First-principles data

Q: What does DFT (r2SCAN) give for AgCo3IrAl3 in P4mm, no. 99?
A: The volume is 14 Å³ per atom.

Q: What does DFT (r2SCAN) give for O substituting for N in CaNiCN in P4/nmm (1 in 8)?
A: The substitution energy is -2.0 eV.

Q: What does AM05 give for the (110) Y3ScIn4 surface in P4/mmm, no. 123 (film thickness 7.7 Å) (remark: doubtful: it includes the strain energy of another functional's geometry)?
A: The surface energy is 1.1 J/m².

Q: What does HISS give for a 2D form of PdSeO3 in C2/m, no. 12 (1 layer thick)?
A: The calculated smallest direct gap is 2.987 eV and the hole mass (harmonic mean over directions) is 1.138 m_e.

Task: estimate the DFT (LDA) result for the (100) surface of VMo4 in C2/m (18.9 Å film).
Answer: work function 4.4 eV

Q: What does SevenNet-l3i5 (machine-learned potential) give for Nb2MoCo in P4/mmm (remark: without LO-TO splitting)?
A: The highest zone-center phonon frequency is 217 cm⁻¹.

Q: What does DFT-PBEsol give for Cs2K2Na4TeSe3 in Pm, no. 6?
A: The formation energy is -1.1 eV per atom.

Task: estimate the WC result for neutral Vac_O in Cs2TaOCl5 in I4mm, no. 107 (36-atom supercell) (remark: doubtful: the moment doesn't fit the electron count, so bands are partly filled on this k-mesh).
Answer: net spin moment of the cell 1.752 μB and largest spin moment on one atom 1.088 μB

Task: estimate the r²SCAN+D3(BJ) result for o-SiP2 in Pnma, no. 62.
Answer: volume 20 Å³ per atom
When SiP2 (Pa-3) is measured, the volume is 15.36 Å³/atom (diffraction).

Q: What does SOGGA give for the (11-20) Nb4B2SnAs surface in P-6m2, no. 187 (film thickness 5.0 Å)?
A: The work function is 4.0 eV.

Task: estimate the DFT-PBEsol result for the (100) surface of In4GaP3As2 in Imm2 (4.1 Å film).
Answer: electron affinity 3.7 eV

Q: What does DFT (r2SCAN) give for double perovskite Ba2InTaO6?
A: The calculated widest gap near the Fermi level is 4.825 eV and the calculated gap between filled and empty levels is 4.825 eV.

Q: What does DFT-PBEsol give for Sc substituting for Hf (14-fold site) in Hf6BGe2 in P31m (1 in 18)?
A: The substitution energy is 0.4 eV.

Task: estimate the TASK result for neutral Al_Mg in Mg3Y3PtCuAl in P3, no. 143 (27-atom supercell).
Answer: density of states within about 0.4 eV of the Fermi level 0.549 states/eV per atom

Q: What does DFT-PBEsol give for Al_Ni in MnFeCoNi in I-4m2, no. 119 (x_Al = 20%) (remark: doubtful)?
A: The lattice constant a is 3.488 Å, the lattice constant c is 6.998 Å, the mean distance from the doped site to its 12 nearest neighbours is 2.517 Å and the change in volume per atom is 2.730 %.

Q: What does DFT (r2SCAN) give for Nb4Ag3AuIn4 in Imm2, no. 44?
A: The volume is 19 Å³ per atom.